## gallium nitride, uniaxially strained by -1.2% along [11-20]
PET-OMat-S (machine-learned potential) results
E_strained − E_unstrained: 1.550 meV per atom
uniaxial stress (+ tensile, − compressive): -3.584 GPa

## GeN (Pnnm, no. 58)
r²SCAN+D3(BJ) results
mean atomic volume: 14.5 A^3/atom

## BaCa2Al (P4/mmm, no. 123), at the lattice parameters of BaCa2Mg
r2SCAN results
average nearest-neighbor distance: 3.529 Å
average of the 8 shortest interatomic distances from the Al site: 3.361 Å

## HfSi2GeO8 (Cmm2), at 4.5 GPa
r2SCAN results
mean atomic volume: 9.2 A^3/atom

## BaPtSi3 (I4mm, no. 107)
r²SCAN+SOC results
mean atomic volume: 19.7 A^3/atom

## ScZr4Mg (Cmmm, no. 65)
HSE12s results
near-Fermi-level density of states (DOS, window half-width ≈ 0.2 eV): 0.819 states/eV per atom

## In4AlGaN6 (Pm, no. 6), uniaxially strained by -1% along [100]
PBEsol results
calculated smallest direct gap: 0.211 eV

## Al2ZrO5 (Cmcm, no. 63), -1% biaxial strain parallel to (001)
HSE06 results
calculated smallest direct gap: 6.660 eV

## V4GaSn (P4/mmm, no. 123), at the lattice parameters of V4GaGe
r2SCAN results
remark: without LO-TO splitting
top zone-centre optical mode: 374 1/cm

## Rb5AuI4 (I4/mmm)
r2SCAN results
mean atomic volume: 49.2 A^3/atom

## KGaSe2 (C2/c, no. 15)
PET-OMAD-S (machine-learned potential) results
Voigt–Reuss–Hill shear modulus: 7.69 GPa
modulus of elasticity (Hill average): 19.81 GPa
νH: 0.288
longitudinal wave velocity of the polycrystalline aggregate: 2.603 km s⁻¹
isotropic aggregate VS: 1.420 km s⁻¹
Debye temperature derived from elastic moduli: 153.4 K

## CeSH (P6_3/mmc, no. 194)
LDA+U+SOC results
near-Fermi-level density of states (DOS, window half-width ≈ 0.2 eV): 2.239 states/eV per atom
max. atomic spin moment ms: 0.764 μ_B
max. abs. orbital moment on a single atom: 0.710 μ_B

## LaTiBiO6 (P312, no. 149)
PBEsol results
C33: 144.8 GPa
C44: 52.55 GPa
νH: 0.340
longitudinal wave velocity of the polycrystalline aggregate: 5.445 km s⁻¹
isotropic aggregate VS: 2.680 km s⁻¹
Debye temperature derived from elastic moduli: 370.3 K

## GeSiO4 (I-4, no. 82)
LDA+U results
mean atomic volume: 13.8 A^3/atom

## LaIrAl3 (I4mm, no. 107)
PBEsol results
ρ_calc: 6.911 g/cm3
average nearest-neighbor distance: 2.609 Å
a-axis lattice constant: 4.274 Å
c-axis length: 10.84 Å
mean distance between the Al site and its first-shell neighbors: 2.636 Å

## LaInF6 (Fm-3m), +2% biaxial strain in the (001) plane
PBEsol results
mean atomic volume: 21.9 A^3/atom

## full-Heusler TiFe2Ge
MS-PBEl results
calculated Eg: 0.78 eV

## CrNiP (P-62m, no. 189)
PBEsol+SOC results
net magnetization: 0.85 μ_B/atom
measured: CrNiP (Pnma): saturation moment per atom 0.272 μB (polycrystal, 4.2 K, SQUID magnetometry)

## GeHfO4 (P2_1/c, no. 14)
WC results
reciprocal of the direction-averaged inverse hole effective mass: 1.834 m0

## Ge6SiC (P3m1, no. 156)
PBEsol results
remark: without LO-TO splitting
top zone-centre optical mode: 629 1/cm

## Y3ZrO (Pm-3m)
PBEsol results
ΔHf: -1.14 eV atom⁻¹

## TaPO5 (P4/nmm)
PBEsol results
mean atomic volume: 11.9 A^3/atom
measured: TaPO5 (P21/c): volume 14.08 Å³/atom (diffraction)

## YZn2SbO6 (R3)
r2SCAN results
mean atomic volume: 11.9 A^3/atom

## SnSiO4 (I-4)
DD-r²SCANH results
calculated Eg: 7.75 eV